Calculations on Mg2HfGeO6 in R3 (+3.6% uniaxial strain along [0001], other dimensions held) with r2SCAN yield an electron effective mass m* of 0.46 m_0.
With DD-RSH-CAM, we obtain for K2UO4 in I4/mmm a calculated lowest direct band-gap energy E_dir of 6.450 eV.
Calculations on Ca2AlCrF10 in P-1 (at 3 GPa) with r2SCAN yield a largest local spin magnetic moment μ_spin of 2.839 μB.
With SevenNet-l3i5 (machine-learned potential), we obtain for In3NP2 in P3m1 a heat of formation of 0.00 eV/atom.
With r2SCAN+rVV10, we obtain for rutile NiO2 a spin polarization around the Fermi energy of -54.58 %, a largest local spin magnetic moment μ_spin of 0.364 μB and a relative total energy (P-3m1 phase taken as zero) of 106.9 meV per atom.
Calculations on Zr2Cr2AlC3 in P6_3/mmc with PBEsol yield a net magnetic moment μ of 0.40 μB/atom.
Calculations on C6H14AuN4O12 in P-1 with HSE06+D3(BJ) yield a calculated band-gap energy of 0.00 eV.
Calculations on Mg2PtPd3 in Cmmm (+0.75% biaxial strain in the (001) plane) with HSE12s yield an average volume per atom of 15.5 Å³/atom.
Calculations on As2S3 in P2_1/m (on the lattice of Sb2S3) with SOGGA11 yield a directional harmonic mean hole mass ⟨1/mh*⟩⁻¹ of 0.359 m_0 and a median ħω of optical transitions of 1.800 eV.
Calculations on zinc blende HgTe with optPBE-vdW yield a relative total energy (P63/mmc phase taken as zero) of -136.2 meV per atom.
Calculations on Co3Ni2Si5 in P4/mmm with PBEsol yield a heat of formation of -0.47 eV/atom.
Calculations on Sc6AlGaN8 in C2 with PBEsol yield a heat of formation of -1.70 eV/atom.
With PBEsol, we obtain for Sc4RuPd2Zn in R-3m a heat of formation of -0.70 eV/atom.
Calculations on IrCo2Cu2Al in Imm2 (at 3 GPa) with r2SCAN yield a density of states within about 0.2 eV of the Fermi energy of 0.729 states/eV per atom, a spin polarization around the Fermi energy of -48.58 % and a largest local spin magnetic moment μ_spin of 1.791 μB.
With vdW-DF2, we obtain for C4HClN2S2 in P2_1/c an average volume per atom of 17.2 Å³/atom. Experimentally, it has a volume of 16.40 Å³/atom (100 K, diffraction).
With MACE-MPA-0 (machine-learned potential), we obtain for Y2SiCrO8 in I-4 (remark: without LO-TO splitting) a highest-frequency Γ mode without LO–TO splitting of 806 cm^-1.
With HSE06, we obtain for Sr3Zn4Si2 in C2/m a calculated band-gap energy of 0.00 eV.
Calculations on ordered Zr0.5Ti0.5O2 in P2_1 (+3.38% shear strain between [010] and [001]) with r2SCAN yield an average nearest-neighbour interatomic distance of 1.964 Å, a minimum distance from Ti to its nearest neighbors of 1.832 Å and a longest Ti–neighbour distance in the first coordination sphere of 2.300 Å.
Calculations on Ca3Ga3Si2SbO14 in P321 (+3% biaxial strain in the (0001) plane) with PBEsol yield an electron effective mass m* of 0.43 m_0.
Calculations on CrRh2 in Cm with MACE-MPA-0 (machine-learned potential) (remark: without LO-TO splitting) yield a highest-frequency Γ mode without LO–TO splitting of 240 cm^-1.
With SevenNet-0 (machine-learned potential), we obtain for HfTaO4 in P4/nmm an average volume per atom of 10.7 Å³/atom.
With HSE06, we obtain for MnCo4In3 in R-3m (+1.5% biaxial strain in the (0001) plane) a calculated band-gap energy of 0.00 eV.
With optB88-vdW, we obtain for PbGe6Se3Te4 in R3m a directional harmonic mean hole mass ⟨1/mh*⟩⁻¹ of 0.487 m_0.
Calculations on TlCuO2 in P63/mmc (+1.5% biaxial strain in the (0001) plane) with PBEsol yield a calculated band-gap energy of 0.00 eV.